Calculated properties

Ga2SbS4 [I4/m], +0.8% biaxial strain in the (001) plane by LAK (remark: doubtful: a missing or small moment may come from starting with too little spin, or none) → average DOS within approximately ±0.2 eV of the Fermi level 0.676 states/eV per atom
HfMoC2 [R3m] by r2SCAN → average DOS within approximately ±0.2 eV of the Fermi level 0.056 states/eV per atom
HfZr2S2Se2Te2 [Cm], +1.2% biaxial strain in the (001) plane by HSE06+D3(BJ) → average DOS within approximately ±0.2 eV of the Fermi level 0.030 states/eV per atom
MgTiRuIr [F-43m], +2% biaxial strain in the (111) plane, other dimensions held by OFR2 → average DOS within approximately ±0.2 eV of the Fermi level 0.710 states/eV per atom, average Fermi velocity 4.391 10⁵ m/s, total energy per atom referenced to zero strain 14.82 meV/atom, ⟨σ∥⟩ (tension positive) 8.338 GPa
Ba2Cu2CoO2S2 [I4/mmm], at 12 GPa by PBEsol → average DOS within approximately ±0.2 eV of the Fermi level 0.320 states/eV per atom, spin polarization around the Fermi energy -53.00 %, maximum spin magnetic moment on a single atom 1.452 μB; vs experimental value: Ba2Cu2CoO2S2 (I4/mmm) at ambient pressure: ordered moment 4.5 μB (for Co, 5 K, powder neutron diffraction)
SnGe4 [Imma], +2.4% biaxial strain in the (100) plane by r2SCAN → average DOS within approximately ±0.2 eV of the Fermi level 0.058 states/eV per atom, total energy per atom referenced to zero strain 11.73 meV/atom, ⟨σ∥⟩ (tension positive) 3.000 GPa
AuBr3 [R-3m] by r2SCAN → average DOS within approximately ±0.2 eV of the Fermi level 0.386 states/eV per atom, average Fermi velocity 2.260 10⁵ m/s
WNiGa [P-62m] by LDA → average DOS within approximately ±0.2 eV of the Fermi level 1.076 states/eV per atom
PtAl7 [C2/m] by HISS+SOC → average DOS within approximately ±0.2 eV of the Fermi level 0.268 states/eV per atom
Nb2Hf2GeSi [P4mm] by optB86b-vdW → average DOS within approximately ±0.2 eV of the Fermi level 0.692 states/eV per atom
Zr2GaSb3 [P-4m2] by OFR2 → average DOS within approximately ±0.2 eV of the Fermi level 0.350 states/eV per atom
Ge8SiC [Imm2] by PBEsol → average DOS within approximately ±0.2 eV of the Fermi level 0.105 states/eV per atom, G_VRH 50.56 GPa, Young's modulus (Voigt–Reuss–Hill average) 125.5 GPa, Voigt-Reuss-Hill Poisson ratio ν_VRH 0.241, estimated Vickers hardness (empirical correlation) 7.635 GPa, vL (polycrystal) 5.372 km/s